Computed values

Crystal & Space group & Case & Theory & Remark & Result & expt. \\
\hline
Pb$_{3}$Zr$_{2}$HfO$_{9}$ & Amm2, No. 38 & - & SevenNet-l3i5 (machine-learned potential) & - & E$_{f}$ -2.48 eV/atom & - \\
MgHgH$_{3}$F & Amm2, No. 38 & - & PET-MAD-S 1.6 (machine-learned potential) & - & E$_{f}$ -0.58 eV/atom & - \\
gamma-indium monoselenide & R3m, No. 160 & +0.5% (0001) biaxial strain & PBE+D3(BJ) & - & (0001) out-of-plane strain -0.428 % & - \\
FeCl$_{2}$ (ferrous chloride) & Fm$\bar{3}$m, No. 225 & - & PET-OMat-S (machine-learned potential) & not the ground state; doubtful: it includes the strain energy of another functional's geometry & total-energy difference E − E_R$\bar{3}$m 365.5 meV per atom & - \\
Rb$_{6}$NiGe$_{2}$O$_{8}$ & P$\bar{1}$, No. 2 & - & r2SCAN meta-GGA & - & calculated band gap on the k-point mesh, which may exceed the true gap (0 if below 0.1 eV) 1.32 eV & - \\
D03 Ni$_{3}$Sn & - & - & DFT-LDA & - & E$_{f}$ -0.19 eV/atom & Ni3Sn (P63/mmc): formation enthalpy -0.243 eV per atom \\
ordered AlP$_{0.25}$As$_{0.5}$Sb$_{0.25}$ & P3m1, No. 156 & - & DFT (PBEsol) & - & average electron effective mass 0.16 m_0 & - \\
ordered Hf$_{0.25}$Zr$_{0.5}$Ti$_{0.25}$S$_{2}$ & I$\bar{4}$2m, No. 121 & - & r2SCAN meta-GGA & - & calculated min. direct gap 1.035 eV & - \\